With DFT (r2SCAN), we obtain for monoclinic scandium oxide fluoride (space group P21/c) an a of 5.184 Å, a cell length b of 5.159 Å, a c-axis lattice parameter of 5.252 Å, a mass density of 3.837 g/cc, an average nearest-neighbor distance of 2.094 Å and an angle β between the conventional lattice vectors a and c of 99.81 deg. Measurements on ScOF (P21/c) find a = 5.167, b = 5.147, c = 5.248 Å (experimental cell quoted from Mater. Res. Bull. 14, on the paper's own axes).